Ti6OsSi in Pm-3, cubic; r2SCAN; volume: 15.7 A^3/atom
CsCdInSb2 in P3m1, trigonal; r²SCAN+rVV10; volume: 36.1 A^3/atom
Sc3Os3BeGe2 in P-62m, hexagonal; r2SCAN; volume: 15.2 A^3/atom
ordered Mg0.375Zn0.625O in Pmn21, orthorhombic; HSE06; volume: 12.0 A^3/atom
ZnBeO2 in P-4m2, tetragonal; r2SCAN; volume: 9.1 A^3/atom
Ga3Mo4Se11 in P321, trigonal; HSE06; volume: 25.2 A^3/atom
Cu2MgO4 in P2/m, monoclinic; r²SCAN+U; volume: 12.4 A^3/atom
Li5Ag3Mg4Ge4Te16 in P-4, tetragonal; r2SCAN; volume: 31.8 A^3/atom
CsBaSb in Pnma, orthorhombic; r2SCAN; volume: 48.6 A^3/atom
Ba2Pd in I41/amd, tetragonal; r2SCAN; volume: 46.1 A^3/atom
Sr2SiO4 in C2/c; r2SCAN; volume: 14.7 A^3/atom
SrCu9Au4 in I4/mcm; r2SCAN; volume: 15.4 A^3/atom
CaTa2S4 in Pnnm, orthorhombic; r2SCAN; volume: 19.6 A^3/atom
Ta2O3Cl3 in Pmmm, orthorhombic; HSE06; volume: 24.8 A^3/atom
α-oxovanadium(IV) sulfate in P4/n, tetragonal; r²SCAN+U; volume: 11.0 A^3/atom; vs measured: volume 11.48 Å³/atom (diffraction)
dilithium tungstate in C2, monoclinic; r²SCANh; volume: 10.5 A^3/atom; vs measured: Li2WO4 (C2/c): volume 10.36 Å³/atom (diffraction)